LiAg<sub>2</sub>F<sub>4</sub> (space group I4/mcm) | r2SCAN meta-GGA | average volume per atom 13.8 A^3/atom
AgAlS<sub>2</sub> (silver thioaluminate) (space group R-3m) | HSEsol | average volume per atom 16.9 A^3/atom [experimental value: AgAlS2 (P3m1): volume = 18.14 Å³/atom (diffraction)]